First-principles data

Calculations on Zr at the Eu position (Zr_Eu) in Al4IrEuSi2 in P4/mmm (1 of 4 replaced) with PBEsol yield a unit-cell parameter a of 4.148 Å, a unit cell dimension c of 8.195 Å and a volumetric strain based on volume per atom of -0.794 %.

With PBEsol, we obtain for CuIr3La2P4 in P-4m2 a unit-cell parameter a of 4.201 Å and a unit cell dimension c of 9.431 Å.

Calculations on Bi at the Sb position (Bi_Sb) in Pb2K2AsSb in P3m1 (1 of 4 replaced) with r²SCAN yield a unit-cell parameter a of 4.467 Å, a unit cell dimension c of 12.51 Å, an average distance from the dopant site to its 3 nearest neighbors of 3.030 Å and a volumetric strain based on volume per atom of 0.580 %.

With r²SCAN, we obtain for GaOsNbMg in F-43m a unit-cell parameter a of 6.272 Å.

With r2SCAN+rVV10, we obtain for Pb substituting for Ta (site 2 of 2) in 6R-TaSe2 in R3m (1 in 8) a unit-cell parameter a of 3.552 Å, a unit cell dimension c of 37.98 Å, an average distance from the dopant site to its 6 nearest neighbors of 2.834 Å and a volumetric strain based on volume per atom of 4.737 %.

With r²SCAN, we obtain for NbFeCo4 in F-43m a unit-cell parameter a of 6.626 Å.

As measured, W2La2O9 (P-1) has a = 7.249, b = 7.288, c = 7.043 Å (neutron powder diffraction, on the paper's own axes). Calculations on triclinic W2La2O9 with r²SCAN yield a unit-cell parameter a of 7.048 Å, a lattice parameter b of 7.296 Å and a unit cell dimension c of 7.305 Å.

Calculations on CoNbSi in F-43m with HSE06 yield a unit-cell parameter a of 5.561 Å, a volumetric mass density of 6.951 g/cm^3, a mean nearest-neighbour (NN) spacing of 2.408 Å and a mean nearest-neighbour (NN) distance of silicon for a coordination number of 4 of 2.408 Å.